Calculated properties

compound, symmetry, case, theory, remark, result, measured
hexagonal tungsten phosphide, P6_3/mmc, -, DFT-PBEsol, -, atomic volume 14.3 Å3/atom, WP (Pnma): volume 14.39 Å³/atom (diffraction)
tetragonal BaO4RhSr, I4mm, in the unit cell of SrPbRhO4, DFT-PBE, doubtful, magnetization M 0.09 μB per atom, -
hcp scandium, -, -, revPBE, -, atomic volume 25.3 Å3/atom, volume 24.97 Å³/atom (diffraction)
orthorhombic MoO6W, Amm2, (001) in-plane biaxial strain of +1.6%, DFT-r2SCAN, doubtful, reciprocal of the direction-averaged inverse hole effective mass 1.645 mₑ, -
monoclinic BiFeLiNbO6, Pm, -, CHGNet 0.3.0 (machine-learned potential), -, B0 46 GPa, -
tetragonal In2N4ScY, I4/mmm, +1.5% [001]/[100] shear strain, DFT-PBE, doubtful, average DOS within approximately ±0.2 eV of the Fermi level 0.010 states/eV per atom, -
orthorhombic Ag2BrCl3Na2, Pmm2, (001) in-plane biaxial strain of +2.4%, PBE0@PBE, -, calculated minimum direct energy gap 4.411 eV, -
tetragonal iron monotelluride, P4/nmm, -, rev-vdW-DF2, -, atomic volume 21.2 Å3/atom, FeTe (P63/mmc): volume 17.67 Å³/atom (diffraction)